First-principles data

CoFe, (110)-oriented slab, ≈10 Å thick, Fe → Hf substitution at the outermost Fe sites / r²SCAN / calculated VBM–CBM gap: 0.0 eV
tetragonal SrHfO₃ in I4/mcm, (100) face, slab thickness = 5.7 Å / PBE / E_vac − E_VBM: 5.3 eV
Re₃MoO₁₂ in P4/mmm, neutral oxygen-site vacancy (VO) (site 1 of 4), cell size N_atoms = 32 / r²SCAN / DOS within ~0.4 eV of E_F: 0.274 states/eV per atom
PdNiSi₂ in Pmn2₁, (100) face, slab thickness = 6.8 Å / PBEsol (remark: doubtful) / DOS within ~0.2 eV of E_F: 0.437 states/eV per atom
ZrSSe in C2/m, 2D form, 2L / LAK / CBM depth below vacuum: 5.2 eV
Ru₂Pt in Immm, (010) face, slab thickness = 7.6 Å / PBE / surface energy σ: 2.8 J/m2
V in Im-3m / PBEsol / DOS within ~0.4 eV of E_F: 1.574 states/eV per atom / orientationally averaged unscreened plasma frequency: 8.431 eV / bulk resistivity × MFP, directional mean: 3.366 10⁻¹⁶ Ω m²; vs experiment: plasma energy = 5.29 eV (from infrared Drude fit, optical)
orthorhombic Ta₃N₅, (001) face, slab thickness = 15.5 Å / r²SCAN / E_vac − E_VBM: 4.9 eV; vs experiment: Ta3N5 (orthorhombic, Cmcm): ionisation energy = 6.2 eV (nanostructure, UPS)
Cs₂HfI₆ in Fm3̄m, neutral cesium-site vacancy (VCs), cell size N_atoms = 36 / B3LYP (remark: doubtful) / total spin moment per cell: 1 μ_B
2H-WSe₂, niobium atom occupying a tungsten lattice site (NbW), 1-in-8 replacement / MACE-MPA-0+D3(BJ) (machine-learned potential) / energy of substitution: -0.9 eV
HfSn2GeO8 in Cmm2, neutral O vacancy (site 1 of 4), 24-atom cell / LDA / avg. 1NN radial relaxation around the defect (+ outward, − inward): -0.146 Å / maximum atomic displacement in the host lattice: 0.608 Å
B20 AlPt in P213, neutral Pt vacancy, 32-atom cell, Pt-rich / PBEsol / defect formation enthalpy ΔH_f: 2.2 eV